Calculated properties

At the r²SCAN level, BaMg2Si2O7 (C2/c) (under biaxial strain of +3% in the (001) plane) (remark: without LO-TO splitting) shows a highest zone-center phonon frequency of 1041 cm⁻¹.

At the HSE06 level, TaCo (Immm) shows a formation energy of 0.10 eV per atom.

According to vdW-DF-C09, ZrIrCuIn (F-43m) has a lowest optical phonon at the zone centre (negative if imaginary) of 98.74 cm⁻¹.

According to rVV10, C13H6Se12 (P-1) has a volume of 17.0 Å³ per atom.

At the PET-OMat-S (machine-learned potential) level, TiTaMoCo (Imm2) (remark: without LO-TO splitting) shows a highest zone-center phonon frequency of 263 cm⁻¹.

At the r²SCAN level, Sc4AgZn2Al (C2/m) (C2/m order) shows a density of 4.821 g/cm³, a mean distance to the nearest neighbour of 2.897 Å, a lattice constant a of 8.262 Å, a lattice constant b of 14.31 Å, a lattice constant c of 8.260 Å and a β of the conventional cell of 109.5 °.

According to PBEsol, ordered PbSe0.5Te0.5 (P3m1) has a formation energy of -0.29 eV per atom.

According to HSEsol+SOC, Ti2Au2AlTl (P-4m2) has a bulk modulus of 137 GPa.

At the HSE06 level, KNaBeGeCl6 (R3) shows a lattice constant a of 6.815 Å, a lattice constant c of 21.95 Å, a density of 2.011 g/cm³, a mean distance to the nearest neighbour of 2.312 Å, a shortest distance from Na to its first shell of neighbours of 2.868 Å and a longest distance from Na to its first shell of neighbours of 2.941 Å.

At the HSE06 level, Ru2RhAl3 (P4/mmm) shows a computed band gap of 0.00 eV.

At the LDA level, HgAsSb (P3m1) shows a shear modulus (Hill average) of 25.31 GPa, a Young's modulus (Hill average) of 67.42 GPa, an elastic constant C11 of 106.5 GPa, an elastic constant C12 of 38.41 GPa, an elastic constant C13 of 56.20 GPa and an elastic constant C33 of 87.77 GPa.

At the HSE06 level, Ge7C (Pmm2) shows a density of states within about 0.2 eV of the Fermi level of 0.018 states/eV per atom.

According to r²SCAN, Zr4HfWN6 (C2/m) has a bulk modulus of 172 GPa.

At the r²SCAN level, USiS (P4/nmm) shows a density of states within about 0.2 eV of the Fermi level of 0.984 states/eV per atom, a spin polarisation near the Fermi level of 82.63 % and a largest spin moment on one atom of 2.059 μB.

At the LDA level, cubic silver tantalate (cell parameters taken from KTaO3) shows a computed smallest direct gap of 2.091 eV.

According to GAM, La3Ni2Sn7 (Cmmm) (remark: doubtful: it includes the strain energy of another functional's geometry) has a formation energy of -0.49 eV per atom.

At the PET-OMAD-S (machine-learned potential) level, CuAgZnBr4 (P1) shows a volume of 26.9 Å³ per atom.

At the PBEsol+DMFT level, HgMn3S2Te2 (R3m) shows a computed band gap of 0.30 eV.

At the r²SCAN level, PbMgSSe (Cm) shows a mean electron effective mass of 0.22 electron masses.

According to PET-OMat-S (machine-learned potential), Fe4Co3Mn (Pmmm) has a volume of 11.1 Å³ per atom.

According to vdW-DF3-opt1, RuCo4Al5 (Cmmm) (under biaxial strain of -2.4% in the (001) plane) has a density of states within about 0.2 eV of the Fermi level of 0.348 states/eV per atom.

According to HSE06, Ta2Ag9Ni (P4/mmm) (remark: doubtful) has a net magnetic moment of 0.41 μB per atom.

According to rVV10, Sn2CdS3 (I4/mmm) has a volume of 24.4 Å³ per atom.

According to r²SCAN, Sr2CuFeO3S (P4/nmm) has a net magnetic moment of 0.59 μB per atom.

According to r2SCAN+D3(BJ), Si2HCl5 (P21/c) (ε_[001] = +2.4%, uniaxial) has a hole mass (harmonic mean over directions) of 2.898 m_e.

At the r²SCAN level, RuNi2Cu3 (Pm) (under biaxial strain of -1% in the (010) plane) shows a volume of 11.4 Å³ per atom.

According to PBEsol, Ag6ZnGa (P-6m2) (pressure: 9 GPa) (remark: doubtful: two programs disagree under PBEsol) has a refractive index at 193 nm of 1.048.

According to HSE06, ScAlBr6 (Fm-3m) (on the lattice of ScGaBr6) has a mean distance to the nearest neighbour of 2.532 Å and a mean distance from the Al site to its 6 nearest neighbours of 2.513 Å.

At the SevenNet-l3i5 (machine-learned potential) level, Pb2Te3 (P1) shows a volume of 35.6 Å³ per atom.

At the WC level, Li3N (P6/mmm) shows a computed band gap of 0.94 eV. Experimentally, it has a band gap of 2.18 eV (hexagonal alpha-Li3N, single crystal, optical measurement).

According to r2SCAN+rVV10, ordered AsGaS1.5Te1.5 (R3m) (under biaxial strain of +0.5% in the (0001) plane) has an energy relative to the unstrained cell of 0.334 meV/atom and a mean in-plane stress, positive in tension of 0.523 GPa.

At the BEEF-vdW level, CoGaAl (P42/mmc) shows a bulk modulus of 117 GPa.